hexagonal Mn3Ge in P6_3/mmc, Ga at the Ge position, Ga doping level: 16.7%
functional: DFT-PBEsol
remark: doubtful
density of states within about 0.4 eV of the Fermi level: 1.268 states/eV per atom
spin polarisation near the Fermi level: 41.36 %
net spin moment of the cell: 25.14 μB
largest spin moment on one atom: 1.430 μB

monoclinic Ru2O5 in C2/c, Cl at the O position (site 3 of 3), site fraction 1/20
functional: DFT-PBEsol
density of states within about 0.4 eV of the Fermi level: 0.645 states/eV per atom

trigonal NbTi5C6 in P-3m1
functional: r2SCAN+D3(BJ)
density of states within about 0.4 eV of the Fermi level: 0.199 states/eV per atom

tetragonal V5Al4 in I4/mmm
functional: r2SCAN+SOC
density of states within about 0.4 eV of the Fermi level: 0.599 states/eV per atom

tetragonal SrAuCuSi2 in I-4m2, Ni at the Cu position, site fraction 1/5
functional: DFT (LDA)
density of states within about 0.4 eV of the Fermi level: 0.370 states/eV per atom

tetragonal Zr2Ni2Ag in P4/mbm, Cu at the Ni position, site fraction 1/12
functional: DFT-PBEsol
density of states within about 0.4 eV of the Fermi level: 0.756 states/eV per atom

CoPt3Ni2Si6 in P4mm
functional: DFT-HSE06
density of states within about 0.4 eV of the Fermi level: 0.116 states/eV per atom

Ca2SnBiO6 in R3, neutral Ca interstitial, 30-atom cell
functional: r2SCAN+SOC
remark: doubtful: the average over energy may be far from the value at the Fermi level itself, and can even change the other way
density of states within about 0.4 eV of the Fermi level: 0.091 states/eV per atom

trigonal molybdenum monoarsenide in P3m1, neutral Mo interstitial, 36-atom supercell
functional: DFT-HSE06
density of states within about 0.4 eV of the Fermi level: 0.355 states/eV per atom

cubic manganese ditelluride in Pa-3
functional: DFT-PBEsol
density of states within about 0.4 eV of the Fermi level: 0.868 states/eV per atom
spin polarisation near the Fermi level: -77.91 %
largest spin moment on one atom: 1.179 μB
lab value: ordered moment = 4.28 μB (for Mn, at 4 K)

hexagonal Hf3Ti2Sb3 in P6_3/mcm, Nb at the Ti position, Nb doping level: 25%
functional: DFT-PBEsol
density of states within about 0.4 eV of the Fermi level: 0.830 states/eV per atom

tetragonal TaNb2Mn3 in P4/mmm, neutral Mn vacancy defect (next to 4 Nb and 4 Ta), 24-atom supercell
functional: DFT-PBEsol
density of states within about 0.4 eV of the Fermi level: 0.534 states/eV per atom